With PBEsol, we obtain for Mg3ZnO4 (R-3m) a VRH shear modulus G of 103.7 GPa, a Young's modulus E in the Hill approximation of 257.7 GPa and a structural energy difference relative to the Pm-3m form of 4.60 meV atom⁻¹.
With PET-OMAD-S (machine-learned potential), we obtain for As1 B2 Sb1 (P3m1) (-0.8% biaxial strain in the (0001) plane) a lowest optical phonon frequency at Γ (imaginary shown as negative) of 86.72 1/cm.
With Tersoff (force field), we obtain for 4H-germanium (-3% biaxial strain in the (10-10) plane) a mean atomic volume of 21.6 Å³ per atom. When unstrained Ge (Fd-3m) is measured, the volume is 22.64 Å³/atom (298 K, diffraction).
Calculations on Ge1 Si3 Sn2 (Imm2) (-1.6% uniaxial strain along [001]) with SCAN yield a mean atomic volume of 24.7 Å³ per atom.
Calculations on Al4 Fe1 Hg1 S8 (F-43m) with r²SCAN+rVV10 yield a calculated bandgap of 0.00 eV.
With HSEsol, we obtain for Al2 N3 Sc1 (Cm) a calculated minimum direct energy gap of 4.763 eV.
With PBE+U, we obtain for Cr1 In1 Mg4 O7 (P6_3/mmc) a net magnetic moment μ of 0.23 μ_B/atom.
With PBEsol, we obtain for a 2D sheet of F1 I1 Pb1 (-0.75% biaxial strain in its plane) a calculated bandgap of 2.30 eV.
Calculations on nickel monosilicide (Fm-3m) with PBEsol yield a ΔE_f of -0.02 eV atom⁻¹. As measured, NiSi (Pnma) has a formation enthalpy of -86.3 kJ/mol.
Calculations on Ag3 Nb1 S4 (P-43m) with PBEsol yield a mean atomic volume of 26.1 Å³ per atom.
Calculations on ordered Ge0.75Si0.25O2 (R-3) (-1.6% uniaxial strain along [1-100]) with PBE+D3(BJ) yield a direction-averaged hole mass m_h (harmonic mean) of 0.950 mₑ.
Calculations on Cr1 Re1 (Pm-3m) (at 16 GPa) with PBE yield a density of electronic states g(E) within roughly 0.2 eV on either side of the Fermi level of 1.125 states/eV per atom and a mean Fermi velocity ⟨v_F⟩ of 4.713 10⁵ m/s.
With PBEsol, we obtain for C3 Ge1 Pb4 (Amm2) (+1% uniaxial strain along [001]) a distance from Ge to its farthest first-shell neighbor of 2.607 angstrom and an average lateral strain of -0.330 %.
Calculations on ordered Ta1.6Nb0.4Si (C2/m) with PBEsol yield a ΔE_f of -0.03 eV atom⁻¹.
Calculations on Ge1 Si3 Sn3 (Cm) with LDA+SOC yield a calculated bandgap of 0.00 eV.
With PBEsol, we obtain for ordered NbAs0.5P0.5 (P1) a ΔE vs. Cc order of 2.300 meV atom⁻¹.
Calculations on delafossite InAgO2 (R-3m) (on the lattice of LuAgO2) with PBEsol (remark: doubtful: the gap is so narrow that the bands may be inverted) yield a direction-averaged hole mass m_h (harmonic mean) of 1.856 mₑ.
With PBE, we obtain for Ta3Te2 (Aem2) a ΔE_f of -0.18 eV atom⁻¹.
Calculations on magnesium oxide (+3% uniaxial strain along [111]) with rSCAN yield a direction-averaged hole mass m_h (harmonic mean) of 0.872 mₑ.
With PBE+D3(BJ), we obtain for tungsten disulfide (P6_3/mmc) (-2% biaxial strain in the (0001) plane) an E_strained − E_unstrained of 14.05 meV atom⁻¹ and a ⟨σ_∥⟩ (tension positive) of -6.551 GPa.
Calculations on a 2D sheet of S2 Se2 Sn1 V1 with PBE yield a density of electronic states g(E) within roughly 0.2 eV on either side of the Fermi level of 0.515 states/eV per atom, a spin polarisation in the vicinity of the Fermi level of 64.41 % and a maximum local spin moment of 0.993 μ_B.
With rev-vdW-DF2, we obtain for a 2D sheet of Se1 Te1 W1 a direction-averaged hole mass m_h (harmonic mean) of 0.527 mₑ.
Calculations on AgLu2Ge2 (P4/mbm) with PET-OMat-S (machine-learned potential) yield a ΔE_f of -0.66 eV atom⁻¹.
Calculations on NaCoZr2Cl11 (C2/m) with SCAN yield a maximum local spin moment of 2.593 μ_B.
With PBEsol, we obtain for GeSi5 (Cm) (-1.2% biaxial strain in the (001) plane) a mean atomic volume of 21.6 Å³ per atom.
Calculations on As1 Ga4 In1 P4 (R3m) with LDA yield a direction-averaged hole mass m_h (harmonic mean) of 0.189 mₑ.
Calculations on ordered Hf1.5Zr1.5C2 (P3m1) (on the lattice of Hf3Ti3C4) with LDA yield a density of electronic states g(E) within roughly 0.2 eV on either side of the Fermi level of 0.219 states/eV per atom.
With CHGNet 0.3.0 (machine-learned potential), we obtain for Ruddlesden-Popper strontium orthostannate (I4/mmm) (-1% biaxial strain in the (001) plane) a mean atomic volume of 15.2 Å³ per atom.
With PBEsol, we obtain for CrCuSeTe (P3m1) (+0.8% uniaxial strain along [0001]) a lattice parameter a of 3.867 angstrom, a length of lattice vector c of 5.781 angstrom, a ρ_calc of 7.143 g cm⁻³, a ⟨d_NN⟩ of 2.630 angstrom, a smallest first-neighbour distance of tellurium of 2.708 angstrom and a distance from Te to its farthest first-shell neighbor of 2.710 angstrom.
With PBE, we obtain for B1 N3 Sc2 (P3m1) a conduction-band effective mass of 1.19 mₑ.
Calculations on S4 Sn1 Zr1 (P2/m) (+1% uniaxial strain along [001]) with PET-OMAD-S+D3(BJ) (machine-learned potential) yield an E_strained − E_unstrained of 0.636 meV atom⁻¹ and a uniaxial stress σ (positive in tension) of 0.970 GPa.
Calculations on Ca1 Cd1 Mg2 S4 (Cm) with r2SCAN (remark: doubtful: it includes the strain energy of another functional's geometry) yield a ΔE_f of -1.53 eV atom⁻¹.